First-principles data

BaKP3O9 [No. 2] was studied in r2SCAN+rVV10, where its formation energy equals -2.7 eV atom⁻¹.
Within DFT (r2SCAN), Cu3BaO4 [No. 65] is found to have an atomic volume of 15 Å³ per atom. Measurements on Cu3BaO4 (Cmmm) find a volume of 14.97 Å³/atom (diffraction).
zinc-blende beryllium selenide was studied in DFT (r2SCAN), where its net magnetic moment μ equals 0.0 μB per atom.
Within hybrid DFT (HSE06), CaLiSb [No. 216] is found to have a calculated minimum vertical gap between the valence and conduction bands of 2.68 eV.
Ba2SiTe4 [No. 11] was studied in hybrid DFT (HSE06), where its calculated band-gap energy equals 1.8 eV.
Ga8Ni3Y3 [No. 8] was studied in DFT (PBEsol), where its shear elastic modulus equals 51 GPa and its elastic modulus equals 130 GPa.
Within DFT (r2SCAN), K2CdZnF6 [P4/mmm] is found to have an atomic volume of 15 Å³ per atom.
Mn3Cs2S4 [No. 72] was studied in DFT (r2SCAN), where its formation energy equals -1.3 eV atom⁻¹.
CdAu5Sc6 [No. 65] was studied in the RPA on the bulk modulus (on r2SCAN's orbitals), where its RPA bulk modulus equals 111.9 GPa.
Within DFT (r2SCAN), TaIrSi [Pnma] is found to have a formation energy of -0.9 eV atom⁻¹.
Within AFQMC on the volume (with the RPA's size correction), cristobalite-type BPO4 [I-4] is found to have an AFQMC bulk modulus of 62.7 GPa, an equilibrium volume V0 from auxiliary-field QMC of 10.27 Å³ per atom and an auxiliary-field quantum Monte Carlo correction to the volume of -2.3 %. Measurements on it find a bulk modulus of 56 GPa (powder, high-pressure X-ray diffraction) and a volume of 10.38 Å³/atom (diffraction).
Within PBEsol+DMFT at 600 K with U = 5.2 eV, yttrium ruthenate pyrochlore (u: 5.2, double counting: following, bands: pbesol, kelvin: 600) is found to have a share of the density of states projected onto magnetic ions at the poorer gap edge in dynamical mean-field theory (0 if there is no gap or a wide band sets it) of 0.00 %.
Within DFT (r2SCAN), rutile germanium oxide [No. 136] (non-spin-polarized) is found to have an atomic volume of 9 Å³ per atom. As measured, GeO2 (P42/mnm) has a volume of 9.26 Å³/atom (diffraction).
Within DFT (r2SCAN), Pt3Ca2O8 [No. 166] is found to have a calculated band-gap energy of 1.4 eV.
Within hybrid DFT (HSE06), Sc2GeTe4 [C2/m] is found to have a calculated band-gap energy of 1.5 eV.
a (20-21)-oriented titanium aluminium carbide 312 MAX phase surface was studied in DFT (r2SCAN), where its surface energy per unit area equals 2.3 J/m^2.